[DFT-PBEsol] Pd1 Ru3 Si4 (Amm2): mass density = 8.205 g/cm3, average nearest-neighbor distance ⟨d_NN⟩ = 2.425 Å, cell parameter a = 2.907 Å, b-axis length = 7.007 Å, c lattice constant = 10.37 Å, mean Ru-site bond distance (CN = 6) = 2.482 Å
[DFT-PBEsol] iron (Fm3̄m), +1.6% biaxial strain in the (001) plane (remark: doubtful): mass density = 9.269 g/cm3, average nearest-neighbor distance ⟨d_NN⟩ = 2.407 Å, minimum first-shell coordination distance d_min of Fe = 2.407 Å, d_max from Fe to its first coordination shell = 2.444 Å, strain perpendicular to the (001) plane = -1.560 %; vs lab value: unstrained Fe (Im-3m): density 7870 kg/m³ (at STP)
[DFT-PBEsol] Li1 Nb1 S2 (P3m1): mass density = 4.303 g/cm3, average nearest-neighbor distance ⟨d_NN⟩ = 2.479 Å, cell parameter a = 3.307 Å, c lattice constant = 26.72 Å
[DFT-PBEsol] hcp Co (P63/mmc): mass density = 9.490 g/cm3, average nearest-neighbor distance ⟨d_NN⟩ = 2.434 Å, cell parameter a = 2.452 Å, c lattice constant = 3.961 Å, mean Co-site bond distance (CN = 12) = 2.443 Å; vs lab value: density 8.7 g/cm³ (cast), a = 2.507, c = 4.069 Å (X-ray diffraction)
[DFT (LDA)] ordered W₀.₂₅Mo₀.₇₅N (P3m1), P3m1 order with 12% unlike pairs: mass density = 11.24 g/cm3, average nearest-neighbor distance ⟨d_NN⟩ = 2.138 Å, cell parameter a = 2.824 Å, c lattice constant = 22.58 Å
[DFT-PBEsol] Ba1 Ni1 S1 Te1 (Pmm2): mass density = 5.953 g/cm3, average nearest-neighbor distance ⟨d_NN⟩ = 2.613 Å, b-axis length = 4.657 Å, c lattice constant = 9.379 Å, average distance from the Ni site to its first coordination shell = 2.426 Å
[DFT-PBEsol] B2 Hf1 Sc1 (Pmc2₁): mass density = 7.955 g/cm3, average nearest-neighbor distance ⟨d_NN⟩ = 2.161 Å, cell parameter a = 3.191 Å, b-axis length = 4.908 Å, c lattice constant = 6.532 Å, mean Sc-site bond distance (CN = 6) = 2.518 Å
[DFT-PBE] Hf1 Mo1 N2 (P4/mmm): mass density = 11.47 g/cm3, average nearest-neighbor distance ⟨d_NN⟩ = 2.214 Å, cell parameter a = 3.131 Å, c lattice constant = 4.465 Å, mean Hf-site bond distance (CN = 6) = 2.220 Å
[DFT-PBEsol] Ga1 In1 Se3 (C2/m): mass density = 5.133 g/cm3, average nearest-neighbor distance ⟨d_NN⟩ = 2.493 Å, cell parameter a = 14.28 Å, b-axis length = 3.815 Å, c lattice constant = 12.15 Å, conventional unit-cell parameter β = 124.5 deg
[DFT-r2SCAN] cassiterite (stannic oxide): mass density = 6.902 g/cm3, average nearest-neighbor distance ⟨d_NN⟩ = 2.059 Å, cell parameter a = 4.760 Å, c lattice constant = 3.201 Å, mean Sn-site bond distance (CN = 6) = 2.064 Å; vs lab value: density 6.95 g/cm³ (298 K), a = 4.74 Å
[DFT-PBEsol] Pb3Si5 (P3m1): mass density = 6.107 g/cm3, average nearest-neighbor distance ⟨d_NN⟩ = 2.475 Å, cell parameter a = 3.780 Å, c lattice constant = 16.75 Å, average distance from the Si site to its first coordination shell = 2.380 Å
[DFT-PBEsol] Mg2 Sn1 Te3 (Immm): mass density = 5.484 g/cm3, average nearest-neighbor distance ⟨d_NN⟩ = 2.976 Å, cell parameter a = 4.279 Å, b-axis length = 6.084 Å, c lattice constant = 12.80 Å, mean Te-site bond distance (CN = 6) = 3.029 Å
[DFT-r2SCAN] Au1 Cl6 K2 Y1 (Fm3̄m): mass density = 3.207 g/cm3, average nearest-neighbor distance ⟨d_NN⟩ = 2.848 Å, cell parameter a = 10.61 Å, mean Y-site bond distance (CN = 6) = 2.612 Å
[DFT-PBE] ordered PtCuIn₀.₅Al₀.₅ (P6̄m2): mass density = 12.16 g/cm3, average nearest-neighbor distance ⟨d_NN⟩ = 2.564 Å, cell parameter a = 4.332 Å, c lattice constant = 5.540 Å, average distance from the Pt site to its first coordination shell = 2.689 Å
[DFT-PBEsol] Cu1 Hf1 N2 Na1 (P4̄m2): mass density = 6.415 g/cm3, average nearest-neighbor distance ⟨d_NN⟩ = 2.192 Å, cell parameter a = 3.703 Å, c lattice constant = 5.531 Å, mean Hf-site bond distance (CN = 4) = 2.099 Å
[rev-vdW-DF2] nickel monoxide (P4/nmm): mass density = 5.987 g/cm3, average nearest-neighbor distance ⟨d_NN⟩ = 1.902 Å, cell parameter a = 3.719 Å, c lattice constant = 2.995 Å, mean Ni-site bond distance (CN = 4) = 1.902 Å; vs lab value: NiO (Fm-3m): density 6.67 g/cm³ (slightly nickel-deficient)